[GFN1-xTB (tight binding)] AsGa2P [#156], +0.8% biaxial strain in the (0001) plane (remark: without LO-TO splitting): highest optical phonon frequency at Γ = 299 1/cm
[GGA-PBE] InPS4 [I-4], +2% uniaxial strain along [100] (remark: without LO-TO splitting): highest optical phonon frequency at Γ = 526 1/cm
[PET-OMAD-S (machine-learned potential)] GeSiW [#26] (remark: without LO-TO splitting): highest optical phonon frequency at Γ = 435 1/cm
[r²SCAN+D3(BJ)] antifluorite Li2Se [Fm-3m] (remark: without LO-TO splitting): highest optical phonon frequency at Γ = 362 1/cm
[PET-OMat-S (machine-learned potential)] cubic O3SrTi [#221], +4.5% biaxial strain in the (001) plane (remark: without LO-TO splitting): highest optical phonon frequency at Γ = 503 1/cm [experiment: unstrained O3SrTi (cubic perovskite, Pm-3m): highest zone-centre phonon 544 cm⁻¹ (single crystal, 300 K, infrared ellipsometry)]
[r²SCAN] rutile GeO2 (remark: without LO-TO splitting): highest optical phonon frequency at Γ = 853 1/cm [experiment: highest zone-centre phonon 870 cm⁻¹ (rutile, B2g Raman)]
[PBE+D3(BJ)] S4TaW [#164] (remark: without LO-TO splitting): highest optical phonon frequency at Γ = 420 1/cm
[MEAM (force field)] β-PtTi, at 6 GPa (remark: without LO-TO splitting): highest optical phonon frequency at Γ = 276 1/cm
[PBE+D3(BJ)] 2H-SSeW, +4.5% shear strain between [1-100] and [11-20] (remark: without LO-TO splitting): highest optical phonon frequency at Γ = 417 1/cm [experiment: SSeW (P3m1): highest zone-centre phonon 422 cm⁻¹ (film, 1 layer, 10 K, Raman)]
[MACE-MPA-0+D3(BJ) (machine-learned potential)] La2O6PbTi [#148] (remark: without LO-TO splitting): highest optical phonon frequency at Γ = 631 1/cm
[GGA-PBEsol] AlBN2 [#156], -1% biaxial strain in the (0001) plane (remark: without LO-TO splitting): highest optical phonon frequency at Γ = 1021 1/cm
[PBE+D3(BJ)] 2H-S2Ta (remark: without LO-TO splitting): highest optical phonon frequency at Γ = 400 1/cm [experiment: highest zone-centre phonon 404 cm⁻¹ (2H, single crystal, 300 K, Raman spectroscopy)]
[PET-OMAD-S (machine-learned potential)] RuSi [#198], on the lattice of CoSi (remark: without LO-TO splitting): highest optical phonon frequency at Γ = 561 1/cm
[GGA-PBE] InNaS [#123] (remark: without LO-TO splitting): highest optical phonon frequency at Γ = 215 1/cm
[PET-OMAD-S (machine-learned potential)] ZrO2 [Pca21] (remark: without LO-TO splitting): highest optical phonon frequency at Γ = 699 1/cm [experiment: ZrO2 (monoclinic, P21/c): highest zone-centre phonon 753 cm⁻¹ (powder, Raman spectroscopy)]
[PBE+D3(BJ)] 1T-NiTe2, +2% biaxial strain in the (0001) plane, other dimensions held (remark: without LO-TO splitting): highest optical phonon frequency at Γ = 210 1/cm